Simulation summary

Calculations on Ru3RhCo2Al6 [Cm, monoclinic] (-3.6% (001) biaxial strain, out-of-plane dimension fixed) with DFT (PBEsol) yield a mean distance to the nearest neighbour of 2.429 Å, a shortest distance from Co to its first shell of neighbours of 2.431 Å and a longest distance from Co to its first shell of neighbours of 2.499 Å.

Calculations on lithium nitrate [R-3c, rhombohedral] (-0.5% [11-20] uniaxial strain) with PBEsol+D3(BJ) yield a calculated smallest direct gap of 3.411 eV.

With HSE06 hybrid DFT, we obtain for BaSr2Zr3O9 [P4/mmm] a calculated smallest direct gap of 5.167 eV.

Calculations on Ge3Sn2SiN8 [Pm] (+2% uniaxial strain along [100]) with HSE06@PBE yield a calculated smallest direct gap of 2.735 eV.

With GFN1-xTB (tight binding), we obtain for PbSi7C8 [P3m1, trigonal] an elastic Debye temperature of 763.0 K.

With DFT (PBE), we obtain for rock-salt niobium(IV) carbide [Fm-3m, cubic] a volume of 11.3 Å³ per atom. Experimentally, it has a volume of 11.16 Å³/atom (diffraction).

With DFT (PBE), we obtain for Y3Sc2AlN6 [P3m1] (-2.4% uniaxial strain along [11-20]) a volume of 12.5 Å³ per atom.

Calculations on Mo2SSe3 [P-3m1, trigonal] (ordered P-3m1 structure with 5% unlike-atom pairs) with r2SCAN+D3(BJ)-ATM yield a formation energy of -0.82 eV per atom.

Calculations on bcc iron [Im-3m, cubic] with revPBE yield a volume of 11.7 Å³ per atom. Experiment gives it a volume of 11.78 Å³/atom (diffraction).

Calculations on Sn3Si5 [Amm2, orthorhombic] with DFT-LDA yield a formation energy of 0.14 eV per atom.

With DFT (PBE), we obtain for VTaCSi [R3m, rhombohedral] (+2% [0001] uniaxial strain) a density of states within about 0.2 eV of the Fermi level of 0.916 states/eV per atom, a mean Fermi velocity of 3.370 10⁵ m/s, an energy relative to the unstrained cell of 2.690 meV/atom and a uniaxial stress, positive in tension of 3.613 GPa.

With DFT (PBEsol), we obtain for ZrHfN2 [P-6m2, hexagonal] (remark: doubtful) a mean Fermi velocity of 4.692 10⁵ m/s.